Computed values

G0W0 with spin-orbit coupling gives tetragonal Ti3Sr4O10 (I4/mmm) a computed band gap Eg of 3.68 eV. Measurements on Ti3Sr4O10 (I4/mmm) find a band gap of 3.39 eV (film, 49.3 nm, in the basal plane, ellipsometry and reflectivity).
DFT (r2SCAN) predicts that hexagonal Sc3RbTe4 (P63/mmc) has an elastic shear modulus of 24 GPa and a Young's modulus of 60 GPa.
r2SCAN+U predicts that triclinic CrCu15Lu16O48 (P1) has an elastic shear modulus of 71 GPa and a Young's modulus of 185 GPa.
DFT (r2SCAN) predicts that antiperovskite InTi3N (100) (remark: on the Ti2N side of (100), next to Ti) has an energy barrier for NH3 dissociation from the molecularly adsorbed state (r²SCAN) of 0.87 eV, an ETS(NH3 dissociation, r²SCAN) of -0.026 eV and an adsorption energy ΔE_ads of NH3 dissociated into neighboring fragments, calculated with r2SCAN of -1.90 eV.
DFT (r2SCAN) gives cubic Al20Cr2Pr (Fd-3m) a transport spin polarization (negative if minority spins dominate) of -11 %, a lowest intraband plasma frequency over all polarization directions of 3.04 eV, a max. eigenvalue of the ωp tensor of 3.04 eV, a product of bulk resistivity and electron mean free path of 23.2 10⁻¹⁶ Ω m², a ρ × λ (best axis) of 23.2 10⁻¹⁶ Ω m² and a highest ρλ among the transport axes of 23.2 10⁻¹⁶ Ω m².
r2SCANh gives triclinic Ta8Zn15HgN24 (P1) a cell volume per atom of 12.7 Å³/atom.
G0W0 with spin-orbit coupling gives cubic Sn2Ca6O (Fm-3m) a computed band gap Eg of 0.81 eV.
r2SCAN+D4 gives the (01-12) surface of Li2HfI6 (R-3) a surface energy σ of 0.15 J m-2.
DFT (r2SCAN) predicts that tetragonal Al3Ir4Li (001) (I4/mmm) (remark: on the LiAl side of (001), nearest to Al) has an energy barrier for H2O dissociation from the molecularly adsorbed state (r²SCAN) of 0.20 eV and an ETS(H2O dissociation, r²SCAN) of -0.204 eV.
DFT (r2SCAN) gives monoclinic CaSbO3 (P21/c) a compression modulus of 141 GPa.
the study of a defect (r2SCAN, against HSE06's band edges) gives an interstitial Li atom (Li_i) in monoclinic iridium pernitride (P21/c) a defect formation enthalpy at mid-gap EF under the growth conditions most favourable to the defect of 2.21 eV and a midgap interstitial formation energy E_form relative to the elemental phase of 1.31 eV.
DFT (r2SCAN) gives the (100) surface of Pd7Au5 (P-4m2) a surface energy σ of 1.53 J m-2.
DFT (r2SCAN) predicts that monoclinic Sn5Se7 (P21/m) has a computed Eg (direct) of 0.79 eV.
DFT (r2SCAN) gives tetragonal Ga5CoY (001) (P4/mmm) an adsorption energy of intact H2O (r²SCAN) of -0.84 eV.
r2SCAN+rVV10 predicts that cubic rubidium hexafluorocobaltate(III) (Fm-3m) has a density ρ of 4.17 g/cc, a formation energy with respect to competing phases of -27 meV per atom and a cohesive energy of 4.05 eV/atom.
DFT (r2SCAN) gives orthorhombic SnRhMg3 (023) (Cmcm) a work function Φ of 3.54 eV.
r2SCAN+rVV10 predicts that hexagonal CuZr5Sb3 (10-10) (P63/mcm) has a surface energy σ of 1.47 J m-2.
r2SCAN+rVV10 gives monoclinic MoTaTi (20-1) (C2/m) a surface energy σ of 2.74 J m-2.
r2SCAN+rVV10 predicts that monoclinic Cr3RbO8 (C2/m) has an elastic shear modulus of 23 GPa and a Young's modulus of 57 GPa.
hybrid DFT (HSE06) predicts that monoclinic CuAs2O6 (C2/m) has a computed band gap Eg of 3.63 eV.
the study of a defect (r2SCAN, against HSE06's band edges) gives Cu incorporated on the Zn sublattice (CuZn) in orthorhombic zinc silicate (Pbca) a defect formation enthalpy at mid-gap EF under the growth conditions most favourable to the defect of 0.61 eV.
RPBE gives rhombohedral Sn2CdAs2 (01-15) (R-3m) a work function Φ of 4.06 eV.
DFT (PBEsol) gives the (210) surface of Tb2MgGe2 (P4/mbm) a surface energy σ of 1.43 J m-2.
DFT (r2SCAN) gives tetragonal dicobalt boride (332) (I4/mcm) a work function Φ of 4.90 eV.
r2SCAN+rVV10 gives monoclinic BYF (C2/m) a magnetic moment of 0.00 μB per atom.
optB88-vdW gives beta-GaSe (P63/mmc) a cell volume per atom of 25.5 Å³/atom. In experiments on GaSe (P63/mmc), the volume is 24.13 Å³/atom (diffraction).
the study of adsorption in HSE06+D4 (starting from r2SCAN's structures) gives tetragonal VBa3O5 (101) (I4/mcm) a HSE06-D4 adsorption energy of OH of -1.98 eV.
DFT (r2SCAN) gives the (110) surface of Heusler Co2FeSn (Fm-3m) an adsorption energy of intact H2O (r²SCAN) of -0.40 eV.
DFT (r2SCAN) gives Mg2Zr3TiC2 (R3m) a cell volume per atom of 18.0 Å³/atom.
r2SCAN0 predicts that cubic Ba16PO15 (Im-3m) has a cell volume per atom of 21.9 Å³/atom.
G₀W₀@r2SCAN predicts that KLaSe2 (R-3m) (start: r²SCAN) has a minimum direct G0W0 band gap (r2SCAN starting point) of 4.08 eV and a r2SCAN-based G0W0 direct–fundamental gap difference of 0.44 eV.
r2SCAN+rVV10 gives TaW3 (Fm-3m) a cell volume per atom of 16.2 Å³/atom.